Calculated properties

G0W0@HSE06 gives monoclinic InTaO<sub>4</sub> (on the r2SCAN structure) a theoretical electronic band gap of 6.1 eV. BLYP gives Bi2MnTe4 in R-3m (remark: it relaxed far from the starting structure; in its own antiferromagnetic order) a net spin moment of 0.0 μB per atom. LAK gives α-ThSi2-type LaSi<sub>2</sub> a cell parameter a of 4.422 Å and a c-axis lattice parameter of 13.618 Å. In experiments on LaSi2 (I41/amd), a = 4.28 Å (ThSi2 type). r²SCAN predicts that Cu3Au-type PtCu<sub>3</sub> has a cell parameter a of 3.684 Å. Measurements on it find a = 3.682 Å (ordered Cu3Au type). rVV10 predicts that PdPb2 in I4/mcm has an E<sub>form</sub> of -0.2 eV per atom. revTPSS predicts that Tb<sub>3</sub>Fe<sub>5</sub>O<sub>12</sub> in Ia-3d has a cell parameter a of 12.366 Å. Experiment gives it a = 12.434 Å (garnet, 290 K, neutron powder diffraction). revPBE gives Pd3P2S8 in P-3m1 (remark: it relaxed far from the starting structure) a cell volume per atom of 43 Å³ per atom. Experiment gives it a volume of 22.54 Å³/atom (diffraction). r²SCAN gives half-Heusler HfCoSb a B<sub>0</sub> of 155 GPa.